NbVO4 (I-4m2)
functional: DFT (PBE)
DOS near EF (about ±0.2 eV): 0.506 states/eV per atom
spin polarization near the Fermi level: 88.95 %
maximum local spin moment: 1.677 Bohr magnetons

MoKS2 (P-1), uniaxial strain ε = +1% along [100]
functional: DFT (PBEsol)
average volume per atom: 19.1 Å³ per atom

Ni4Pd4PtFe3 (Pmm2)
functional: DFT (PBE)
calculated Eg: 0.00 eV

potassium telluride (K2Te) (Fm-3m), applied [001]–[110] shear of +4.5%
functional: r2SCAN+D3(BJ)
remark: doubtful
harmonic average of the effective mass of holes over crystal directions: 2.421 m₀

AgNbS3 (R3c), +3.6% uniaxial strain along [1-100], other dimensions held
functional: HSE06@PBE
calculated Eg: 1.17 eV

corundum-type indium oxide (R-3c), (0001) plane strained biaxially by +1%
functional: DFT (PBEsol)
perpendicular strain ε⊥ along the (0001) normal: -1.070 %

CuGeAl2S5 (P3m1)
functional: LDA+SOC
remark: doubtful
DOS near EF (about ±0.2 eV): 0.352 states/eV per atom

Sn3Ge5Se7Te (Pm)
functional: rev-vdW-DF2
enthalpy of formation: -0.30 eV atom⁻¹

MnCs2S2 (Ibam)
functional: DFT (r2SCAN)
remark: not the ground state
theoretical density: 3.826 g/cm³
mean nearest-neighbour distance: 2.896 Å
unit cell dimension a: 7.364 Å
b lattice parameter: 13.94 Å
length of lattice vector c: 6.511 Å
average nearest-neighbor distance at the 10-coordinate Cs site: 3.715 Å
measured: a = 7.589, b = 13.781, c = 6.414 Å (diffraction, on the paper's own axes)

alumina (Al2O3) (R-3)
functional: CHGNet 0.3.0 (machine-learned potential)
elastic stiffness coefficient c44: 70.44 GPa
Voigt-Reuss-Hill Poisson ratio ν_VRH: 0.253
polycrystalline P-wave velocity: 8.945 km/s
isotropic aggregate VS: 5.145 km/s
Debye temperature from elastic constants: 811.7 K
measured: Al2O3 (R-3c): transverse speed of sound 6.35 km/s (Voigt-Reuss-Hill average of measured elastic constants); Al2O3 (corundum, R-3c): longitudinal speed of sound 10.845 km/s (polycrystal, 298 K, ultrasonic interferometry); Al2O3 (phase not stated): Debye temperature 923 K (approximate); Al2O3 (α, R-3c): Poisson's ratio 0.22

Ag3Co3Fe2 (P4mm), uniaxial strain ε = +1.2% along [100]
functional: DFT (PBE)
magnetization M: 1.33 μB per atom

titanium dioxide (TiO2) (Fd-3m)
functional: GLLB-SC
me*: 1.15 m₀
measured: TiO2 (anatase, I41/amd): electron mass 1 m_e (approximate)

ordered W0.75Mo0.25O3 (I4mm)
functional: DFT (PBEsol)
remark: doubtful
harmonic average of the effective mass of holes over crystal directions: 1.621 m₀

AlBiLa2O6 (P4/mmm)
functional: PET-OMat-S (machine-learned potential)
minimum optical phonon frequency ω_min at the Γ point (imaginary modes negative): -249.3 cm^-1

Cu2Sc (I4/mmm), (001) plane strained biaxially by +0.8%
functional: PET-MAD-S 1.6 (machine-learned potential)
average volume per atom: 15.1 Å³ per atom

iron monosilicide (FeSi) (P63/mmc)
functional: DFT (PBE)
enthalpy of formation: 0.25 eV atom⁻¹
measured: FeSi (P213): formation enthalpy -78.659 kJ/mol (298 K)

alpha-germanium telluride (R3m), +2% biaxial strain in (0001), no Poisson relaxation
functional: DFT (PBEsol)
mean nearest-neighbour distance: 2.858 Å
smallest first-neighbour distance of tellurium: 2.858 Å
longest Te–X distance (X = first-shell neighbor): 3.160 Å

zinc metavanadate (ZnV2O6) (C2)
functional: DFT (PBEsol)
smallest first-neighbour distance of zinc: 1.909 Å
longest Zn–X distance (X = first-shell neighbor): 1.962 Å

ordered InP0.5Sb0.5 (P-4m2)
functional: MACE-MPA-0+D3(BJ) (machine-learned potential)
enthalpy of formation: -0.08 eV atom⁻¹

Ni2FeCr (Pmmm), (001) plane strained biaxially by -1.6%
functional: DFT (PBE)
unit cell dimension a: 2.473 Å
b lattice parameter: 3.578 Å
length of lattice vector c: 5.012 Å
theoretical density: 8.434 g/cm³
mean nearest-neighbour distance: 2.473 Å
smallest first-neighbour distance of nickel: 2.473 Å

ordered Sn0.25Ge0.5Si0.25O2 (C2/m)
functional: DFT (PBEsol)
isotropic aggregate VS: 4.680 km/s
Debye temperature from elastic constants: 727.5 K

ordered AlAs0.5Sb0.5 (R3m), (11-20) plane strained biaxially by -1%
functional: r2SCAN+rVV10
energy difference ΔE with respect to the unstrained lattice: 2.314 meV/atom
half-trace of the in-plane stress tensor (compression negative): -1.402 GPa

Ni3RuGe4 (Pm)
functional: SevenNet-0 (machine-learned potential)
remark: doubtful: it relaxed to a cell whose proportions differ from the given one's by over 8%
enthalpy of formation: -0.32 eV atom⁻¹

Ge2N2O (Cc), uniaxial strain ε = +1% along [010]
functional: DFT (PBEsol)
unit cell dimension a: 9.852 Å
b lattice parameter: 5.485 Å
length of lattice vector c: 5.926 Å
theoretical density: 4.651 g/cm³
mean nearest-neighbour distance: 1.815 Å
smallest first-neighbour distance of germanium: 1.795 Å

Ga6BSi2 (P-62m)
functional: DFT (PBE)
theoretical density: 5.414 g/cm³
mean nearest-neighbour distance: 2.599 Å
unit cell dimension a: 6.972 Å
length of lattice vector c: 3.536 Å
average distance from the Ga site to its first coordination shell: 2.839 Å

GdCo2Si2 (I4/mmm), +1.2% uniaxial strain along [001]
functional: MACE-MPA-0 (machine-learned potential)
energy difference ΔE with respect to the unstrained lattice: 0.884 meV/atom
axial stress under uniaxial loading (tensile positive): 1.589 GPa

In2AlGa3N6 (P31m), uniaxial strain ε = +3% along [1-100]
functional: DFT (PBEsol)
average volume per atom: 12.6 Å³ per atom

CrTaHfN3 (Imm2)
functional: SevenNet-0 (machine-learned potential)
Voigt–Reuss–Hill shear modulus: 31.81 GPa
Young's modulus E in the Hill approximation: 91.83 GPa
Voigt-Reuss-Hill Poisson ratio ν_VRH: 0.444
polycrystalline P-wave velocity: 5.159 km/s
isotropic aggregate VS: 1.642 km/s
Debye temperature from elastic constants: 253.1 K

Al2ScYN4 (C2/m)
functional: DFT (PBEsol)
static dielectric constant: 36.2

6H-silicon carbide (P63mc), initial structure: P63mc, variant 2
functional: WC
calculated Eg: 1.95 eV
measured: band gap 3.0 eV (6H, UV-Vis-NIR transmission)

ordered Sr0.75Ca0.25Se (Cmmm), -2.4% biaxial strain in (001), no Poisson relaxation
functional: PET-OMAD-S+D3(BJ) (machine-learned potential)
remark: without LO-TO splitting
maximum zone-center phonon frequency (no LO-TO splitting): 216 cm^-1

SnTaZrSe6 (P3m1)
functional: r2SCAN+D3(BJ)
DOS near EF (about ±0.2 eV): 0.292 states/eV per atom